Calculated properties

orthorhombic PdGeS (Pca2₁) | HSE06 | calculated energy gap 0.51 eV
trigonal La₂TeO₆ (P3̄m1) | PBE | V/N 12.9 Å^3/atom
monoclinic Sr₂Sn(OH)₈ (P2₁/c) | r2SCAN+rVV10 | V/N 9.6 Å^3/atom; vs experimental value: volume = 9.86 Å³/atom (diffraction)
orthorhombic LiLaPtIn₃ (Cmcm), no spin | r2SCAN | calculated density 7.97 g/cm^3 | cohesive energy per atom 3.72 eV/atom | electronic DOS g(EF) 0.44 per eV per atom